lanthanum iodide (space group P$\bar{6}$2m, #189) by DFT-PBEsol → net magnetization 0.0 μ_B/atom
LaPdAsO$_6$ (space group P312, #149) by r²SCAN+rVV10 → calculated E$_{gap}$ 2.2 eV
aluminum nitride by HSEsol → cell volume per atom 10 Å3/atom; vs experiment: volume = 10.43 Å³/atom (diffraction)
Sr$_2$NiIrO$_5$ (space group P4/mmm, #123) by DFT (r2SCAN) → cell volume per atom 13 Å3/atom
MgNi$_2$Sn$_4$ (space group I4/mcm, #140) by r²SCAN+rVV10 → enthalpy of formation 0.0 eV per atom
Ba4CoO5 (space group P4/nmm), double counting: following, kelvin: 600 by PBEsol+DMFT at 600 K → spectral weight on magnetic ions normalised to the total at the poorer edge of the DMFT energy gap, assigned 0 if there is no gap or a broad band sets it 3 %
Sr$_5$Sm$_2$O$_8$ (space group P$\bar{3}$m1, #164), compare: mixture by PBE against the same mixture → energy above the competing phase assemblage with the Perdew-Burke-Ernzerhof functional 74 meV per atom
NaInTe$_2$ (space group I4/mcm, #140) by HSEsol → cell volume per atom 30 Å3/atom; vs experiment: volume = 31.53 Å³/atom (diffraction)
LaCuAs (space group P6$_3$/mmc, #194) by DFT (r2SCAN) → net magnetization 0.0 μ_B/atom
Cs$_2$BeTeS (space group Ima2, #46) by HSEsol → enthalpy of formation -1.1 eV per atom
CaGa2O(BO3)2 (space group R32) by DFT (r2SCAN) → cell volume per atom 14 Å3/atom
OsAsTe (space group P2$_1$2$_1$2, #18) by hybrid DFT (HSE06) → calculated minimum direct energy gap 1.49 eV
LiTlHfSe$_3$ (space group Cmcm, #63) by HSE06, on r²SCAN's cells → HSE06 bandgap pressure coefficient dE_g/dP -101.0 meV per GPa
NaRa3Os2O9 (space group P-3m1) by DFT (r2SCAN) → max. atomic moment 0.88 μB, net magnetization 0.00 T, Fermi-level spin polarization magnitude 0.0 %, ferromagnetic stabilization energy relative to the lowest competing magnetic order -218.9 meV per magnetic atom
MnBO$_3$ (space group C2/c, #15) by r²SCAN+U → max. atomic moment 3.42 μB, net magnetization 1.02 T, ferromagnetic stabilization energy relative to the lowest competing magnetic order 8 meV per magnetic atom
Li$_3$AlS$_3$ (space group C2, #5) by DFT (r2SCAN) → calculated E$_{gap}$ 4.3 eV